[r²SCAN] NbN [R-3m]: volume per atom = 10.8 Å3/atom [expt.: NbN (Fm-3m): volume = 10.47 Å³/atom (diffraction)]
[r²SCAN] Pb2CuF6 [P2_1]: volume per atom = 15.9 Å3/atom